Formula & Space group & Case & lab value & Method & Remark & Result \\
\hline
Lu3CuSiSe7 & P63 & - & - & DFT (r2SCAN) & - & hole effective mass mh* harmonically averaged over directions 0.675 m_e \\
Sr2FeCuP2 & P-6m2 & - & - & DFT (LDA) & not the ground state & total magnetic moment per atom 0.4 Bohr magnetons per atom \\
CrRuIrGa & R3m & +1% uniaxial strain along [1-100] & - & DFT (r2SCAN) & - & average transverse strain -0.248 % \\
Pb2LaTaO6 & R-3 & - & - & SOGGA & - & electron effective mass m* 0.46 m_e \\
TaWN2 & Imm2 & - & - & DFT (r2SCAN) & - & formation energy -0.8 eV atom⁻¹ \\
FeAl6Ge2 & P-62m & - & - & PBEsol+DMFT & - & calculated bandgap energy 0.0 eV \\
CuAlW2O8 & P-3m1 & - & - & PBEsol0 & - & calculated minimum vertical band gap 4.607 eV; median of the optical transition energies 11.02 eV \\
C6H12 & P21/c & - & - & rVV10 & - & calculated minimum vertical band gap 6.613 eV \\
Cr3Mo3Si2 & R-3 & at 5 GPa & - & BLYP & - & cell volume per atom 13 A^3/atom \\
Fr3CsBrCl3 & Amm2 & - & - & DFT-PBEsol & - & calculated bandgap energy 4.2 eV \\
carbon diselenide & Cmce & - & - & TPSS & - & calculated minimum vertical band gap 2.148 eV \\
lead hafnate & P21/m & on the lattice of PbTiO3 & unstrained PbHfO3 (perovskite, Pbam): band gap = 3.4 eV (optical measurement) & B1WC & - & calculated bandgap energy 3.3 eV \\